Computed values

ordered Al0.6Ga0.4P0.8Sb0.2 in Cm, monoclinic was studied in PET-MAD-S 1.6 (machine-learned potential), where its formation energy equals -0.52 eV/atom.
Experiment gives MoSe2 (P63/mmc) a formation enthalpy of -234.2 kJ/mol (powder, 298.15 K, fluorine-combustion calorimetry). Within DFT-LDA, 3R-molybdenum diselenide in R3m, rhombohedral (remark: doubtful: it includes the strain energy of another functional's geometry) is found to have a formation energy of -0.72 eV/atom.
Within GGA-PBE, Zn substituting for Cu (site 3 of 3) in PtCu3Sn4 in P2/m (8.33% Zn) is found to have a lattice constant a of 5.213 Å, a lattice constant b of 4.248 Å, a lattice constant c of 7.209 Å, a mean distance from the doped site to its 8 nearest neighbours of 2.763 Å and a change in volume per atom of 0.833 %.
Within r2SCAN meta-GGA, a Ni_In center in ZnInAlO4 (zinc indium aluminum oxide) in Imma, orthorhombic (1 in 4) is found to have a substitution energy of 1.40 eV.
Within GGA-PBEsol, an Al_Ge center (site 5 of 5) in Ge5Si7 in P1, triclinic (1 in 10) is found to have a lattice constant a of 3.917 Å, a lattice constant b of 6.785 Å, a lattice constant c of 10.41 Å, a mean distance from the doped site to its 4 nearest neighbours of 2.427 Å and a change in volume per atom of 0.627 %.
Within GGA-PBEsol, a Se_As center (next to 1 Ga and 3 In) in InGa2PAs2 in P3m1, trigonal (12.5% Se) is found to have a computed gap between filled and empty levels of 0.000 eV.
Within DFT-LDA, an As_Co^× center in LiCoAs (lithium cobalt arsenide) in P4/nmm, tetragonal (24-atom cell) is found to have a density of states within about 0.4 eV of the Fermi level of 0.598 states/eV per atom.
Within GGA-PBEsol, the (010) face of NiVTe4 (nickel vanadium telluride) in P2_1/m, monoclinic (5.4 Å film) is found to have a work function of 4.62 eV.
As measured, Sn (white tin (β, body-centred tetragonal), I41/amd) has a density of 7.3 g/cm³. Within GGA-PBE, hexagonal diamond Sn in P63/mmc is found to have a density of 5.363 g/cm³, a mean distance to the nearest neighbour of 2.876 Å, a lattice constant a of 4.692 Å, a lattice constant c of 7.712 Å and a mean distance from Sn to its 4 nearest neighbours of 2.880 Å.
Within GGA-PBE, InGaAlN3 in Cm is found to have a lattice constant a of 12.21 Å, a lattice constant b of 3.289 Å and a lattice constant c of 7.841 Å.
Within DFT-LDA, GeSb2STe3 in R3m is found to have a volume of 27.1 Å³/atom.
Within GGA-PBEsol, CsAg2Cl2I in P2_1/m, monoclinic is found to have a mean electron effective mass of 0.41 m_e.